When unstrained CaWO4 (I41/a) is measured, the volume is 13.04 Å³/atom (298 K, diffraction). CaWO4 (I41/a) (-1% uniaxial strain along [001]) was studied in DFT-PBEsol, where its V/N equals 12.7 A^3/atom.

Experimentally, TaRh3 (Pm-3m) has a volume of 14.38 Å³/atom (diffraction). Within mBEEF, TaRh3 (R-3m, rhombohedral) is found to have a V/N of 14.1 A^3/atom.

Within BEEF-vdW, W5VN6 (P-6m2, hexagonal) is found to have a V/N of 10.1 A^3/atom.

Within HISS, CuIn3Sb2Te2 (P-4m2, tetragonal) is found to have a V/N of 32.3 A^3/atom.

Within DFT-HSE06, BeHg2Zn2Se5 (I-4m2, tetragonal) (-1.2% uniaxial strain along [100]) is found to have a V/N of 24.0 A^3/atom.

Within MACE-MPA-0 (machine-learned potential), Mo2ZrN (Cmmm, orthorhombic) is found to have a V/N of 14.6 A^3/atom.

As measured, TiO2 (I41/amd) has a volume of 12.01 Å³/atom (diffraction). anatase TiO2 (I41/amd) was studied in PET-OMat-S+D3(BJ) (machine-learned potential), where its V/N equals 11.5 A^3/atom.

Cs2AgBr (R3m, rhombohedral) was studied in MACE-MPA-0 (machine-learned potential), where its V/N equals 53.8 A^3/atom.